Compound	Symmetry	System	Method	Remark	Result	observed
zirconium orthogermanate	I-4m2	under 6 GPa pressure	PBEsol	without LO-TO splitting	top zone-centre optical mode 754 1/cm	ZrGeO4 (I41/a) at ambient pressure: highest zone-centre phonon 802 cm⁻¹ (powder, Raman spectroscopy)
AgTe	Pnma	-	PBE	-	longest Te bond length in the first coordination shell 3.412 Å	-
ScAuCl4	C2/m	under 6 GPa pressure	PET-MAD-S 1.6+D3(BJ) (machine-learned potential)	-	atomic volume 20.7 Å³ per atom	-
Zn3CdSe2Te2	Pm	+2.4% equibiaxial strain in (001)	PBEsol	-	atomic volume 27.2 Å³ per atom	-
sodium iodide	Fm-3m	-	HSE06	-	calculated energy gap 4.57 eV	band gap 5.89 eV
NbTaK2S6	P4/mmm	-	PBE	doubtful	average DOS within approximately ±0.2 eV of the Fermi level 0.323 states/eV per atom	-
Sc3GaIn2N6	Cm	-	PET-MAD-S 1.6 (machine-learned potential)	without LO-TO splitting	top zone-centre optical mode 670 1/cm	-
Mg10GeBi	C2	+2.4% biaxial strain in the (001) plane, other dimensions held	PBE	-	average DOS within approximately ±0.4 eV of the Fermi level 0.448 states/eV per atom; average of the two in-plane principal stresses (tension taken as positive) 1.903 GPa	-
Al2InBP4	R3m	in the InAl2BAs4 lattice	HSE06	-	calculated energy gap 0.87 eV	-
Fe6La6P17	I-43m	-	PBE	-	maximum local spin moment 0.810 μB	-
SnPb6S7	R-3	uniaxial ε_[11-20] = -3%, ε_⊥ = 0	PET-OMAD-S (machine-learned potential)	-	total energy per atom referenced to zero strain 6.453 meV per atom; longitudinal stress in uniaxial tension (+) or compression (−) -2.816 GPa	-
AlRu2Nb	P4/mmm	+2.25% shear deformation between [110] and [001]	PET-OMAD-S (machine-learned potential)	without LO-TO splitting	top zone-centre optical mode 378 1/cm	-
Ta2NbVO10	Pm	-2.4% biaxial strain in the (001) plane, other dimensions held	r2SCAN	doubtful	m_e* 1.55 m0	-
Al3Cu2Pt	P4/mmm	+1.12% shear deformation between [001] and [100]	r2SCAN	-	average DOS within approximately ±0.2 eV of the Fermi level 0.249 states/eV per atom; total energy per atom referenced to zero strain 0.535 meV per atom; stress in shear 1.135 GPa	-
Mn2Co2N	Cmmm	+3% shear strain between [010] and [100]	PBEsol	-	maximum local spin moment 2.067 μB	-
TiCu	P-6m2	-	PBEsol	-	length of lattice vector a 2.649 Å; c-axis length 4.527 Å; theoretical density 6.725 g cm⁻³; mean nearest-neighbour (NN) spacing 2.649 Å; minimum distance from Cu to its nearest neighbors 2.649 Å; longest Cu bond length in the first coordination shell 2.732 Å	TiCu (amorphous): density 6.25 g/cm³
cubic lead titanium oxide	-	starting from the Pm-3m structure	rVV10	-	atomic volume 12.6 Å³ per atom	PbTiO3 (P4mm): volume 12.66 Å³/atom (90 K, diffraction)
GaInSb2	Cm	Cm ordering, 54% unlike pairs	PBEsol	-	formation energy -0.06 eV/atom	-
AlAgO3	Pm-3m	-	PBEsol	-	bulk modulus B_0 158 GPa	-
rubidium iron molybdate	P-3m1	uniaxial strain ε = +3% along [1-100]	LDA	-	mean transverse strain ε_trans -1.080 %	-
wurtzite aluminium antimonide	-	-	LDA	-	isotropic shear modulus μ (Hill approximation) 31.45 GPa; isotropic Young's modulus in the Voigt–Reuss–Hill (VRH) scheme 79.59 GPa; elastic stiffness coefficient c11 103.0 GPa; elastic stiffness coefficient c12 37.71 GPa; elastic stiffness coefficient c13 26.98 GPa	AlSb (F-43m): shear modulus 32.5 GPa (isotropic average); AlSb (zincblende, F-43m): Young's modulus 79.4 GPa (isotropic polycrystal average)
aluminium nitride	-	under 12 GPa pressure	LDA	-	direction-averaged optical dielectric constant 4.446; directionally averaged long-wavelength refractive index 2.109; optical birefringence (extraordinary minus ordinary) 0.053	AlN (P63mc) at ambient pressure: electronic permittivity 4.6, refractive index 2.2
MoW3Se8	P-6m2	-1% equibiaxial strain in (0001)	PBE+D3(BJ)	-	atomic volume 19.5 Å³ per atom	-
CdZnTe2	P-4m2	-	LDA	-	calculated energy gap 0.59 eV	-